Simulation summary

## trigonal Ba₂SrHf₃O₉ [P-3m1, trigonal]
SevenNet-l3i5 (machine-learned potential) results
bulk modulus: 160 GPa

## rhombohedral InGa₂AlO₆ [R3, rhombohedral]
MACE-MPA-0 (machine-learned potential) results
bulk modulus: 184 GPa

## orthorhombic RuBi₂ [Pnnm, orthorhombic]
r²SCAN results
bulk modulus: 103 GPa

## rhombohedral ReSTe [R3m, rhombohedral]
optB88-vdW results
bulk modulus: 51 GPa

## cubic Zr₄CoIr₃Sb₄ [P-43m, cubic]
LDA results
bulk modulus: 176 GPa

## tetragonal CuSnO₂ [P4mm, tetragonal]
LDA results
bulk modulus: 59 GPa

## SnO [Fm-3m]
PBEsol results
bulk modulus: 106 GPa
measured: SnO (P4/nmm): bulk modulus = 35 GPa (powder, energy-dispersive X-ray diffraction under pressure)

## Mo2Ti3N5 [I4/mmm]
MACE-MPA-0 (machine-learned potential) results
bulk modulus: 295 GPa

## trigonal B₂AlAsSb₂ [P3m1, trigonal]
PBEsol results
bulk modulus: 89 GPa

## cubic MoPtSi [F-43m, cubic], using the MoNiSi cell parameters
MACE-MPA-0 (machine-learned potential) results
bulk modulus: 391 GPa

## orthorhombic HfZr₂SiO₈ [C222, orthorhombic]
SevenNet-0 (machine-learned potential) results
bulk modulus: 185 GPa

## tetragonal GeSnO₂ [P4mm, tetragonal]
PBEsol results
bulk modulus: 49 GPa

## trigonal SiGe [P3m1, trigonal]
GFN1-xTB (tight binding) results
bulk modulus: 76 GPa

## trigonal Ba₃ZrNb₂O₉ [P-3m1, trigonal]
MACE-MPA-0 (machine-learned potential) results
bulk modulus: 150 GPa

## orthorhombic Nb₄Zn₃Al₆Si₃ [Pmm2, orthorhombic]
PET-OMat-S (machine-learned potential) results
bulk modulus: 129 GPa

## orthorhombic YTaPt₂ [Amm2, orthorhombic]
SevenNet-0 (machine-learned potential) results
bulk modulus: 160 GPa

## cubic HfOs [Pm-3m, cubic]
MACE-MPA-0 (machine-learned potential) results
bulk modulus: 236 GPa

## trigonal CsTlCl₂ [P-3m1, trigonal]
PET-MAD-S 1.6 (machine-learned potential) results
bulk modulus: 17 GPa

## cubic NaBaF₃ [Pm-3m, cubic]
PET-MAD-S 1.6 (machine-learned potential) results
bulk modulus: 62 GPa

## rhombohedral Zn₂STe [R3m, rhombohedral]
Stillinger-Weber (force field) results
bulk modulus: 95 GPa

## MoMnHgAl9 [P-6m2]
MACE-MPA-0 (machine-learned potential) results
bulk modulus: 54 GPa

## YScIn2N4 [Pm]
PET-OMAD-S (machine-learned potential) results
bulk modulus: 174 GPa

## Sc6AlN7 [C2/m]
PBE results
bulk modulus: 202 GPa

## Tl2LaLuS4 [C2/m]
MACE-MPA-0 (machine-learned potential) results
bulk modulus: 33 GPa